Computed values

DFT-r2SCAN gives PSSi2TaZr (No. 11) a volume of 16.2 Å³ per atom.

r2SCAN+rVV10 predicts that AgRbSe2TeZr (No. 63) has a volume of 28.6 Å³ per atom.

r2SCAN+rVV10 predicts that intermetallic LiIr4Al3 (No. 139) has a volume of 12.9 Å³ per atom.

DFT-r2SCAN predicts that Sc6UO12 (scandium uranium oxide) (No. 148) has a volume of 11.9 Å³ per atom.

DFT-PBEsol predicts that Al7Zr18N12 (aluminum zirconium nitride) (No. 51) has a volume of 14.3 Å³ per atom.

r2SCAN+rVV10 gives Bi10MnTe7 (bismuth manganese telluride) (No. 156) a volume of 33.9 Å³ per atom.

r2SCAN+rVV10 predicts that Bi12MoSb11Te36 (No. 1) has a volume of 33.8 Å³ per atom.

DFT-r2SCAN predicts that ZnTi2N3 (zinc titanium nitride) (No. 160) has a volume of 10.2 Å³ per atom.

DFT-r2SCAN gives MgBe4N3 (magnesium beryllium nitride) (No. 162) a volume of 7.7 Å³ per atom.

DFT-r2SCAN predicts that BeN4Si2Zn (No. 7) has a volume of 9.3 Å³ per atom.

r2SCAN+rVV10 gives PaCu2As2 (protactinium copper arsenide) (No. 12) a volume of 18.6 Å³ per atom.

r2SCAN+D4 predicts that TaF4 (I4/mmm) has a volume of 13.3 Å³ per atom.

r2SCAN+rVV10 gives KPtVO4 (P42/mnm) a volume of 17.2 Å³ per atom.

DFT-r2SCAN predicts that Mg2Ti3Nb4N9 (magnesium titanium niobium nitride) (No. 225) has a volume of 10.2 Å³ per atom.

In experiments on Re2O7 (P212121), the volume is 14.38 Å³/atom (diffraction). DFT-r2SCAN predicts that rhenium(VII) oxide (No. 36) has a volume of 13.3 Å³ per atom.

DFT-r2SCAN gives Ir2B (Pnnm) a volume of 12.4 Å³ per atom.

DFT-r2SCAN gives GeHgK2S4 (No. 121) a volume of 24.9 Å³ per atom.

DFT-r2SCAN predicts that Al2CdP4Si (No. 7) has a volume of 20.9 Å³ per atom.

HSEsol predicts that Ga5V4O16(PO4)·H2O (No. 1) has a volume of 16.7 Å³ per atom.

DFT-r2SCAN gives LuTa3ReOs3 (R-3m) a volume of 16.4 Å³ per atom.

r2SCAN+rVV10 gives BaGa4K2Si8Te24 (No. 89) a volume of 35.6 Å³ per atom.

r2SCAN+rVV10 predicts that GeN3NaSi (No. 4) has a volume of 11.3 Å³ per atom.

Experimentally, Cs2HfI6 (Fm-3m) has a volume of 43.46 Å³/atom (diffraction). HSE06+D3 predicts that Cs2HfI6 (Fm-3m) has a volume of 41.4 Å³ per atom.

r2SCAN+rVV10 predicts that Mg2Sb2Sr6Te5 (No. 166) has a volume of 34.7 Å³ per atom.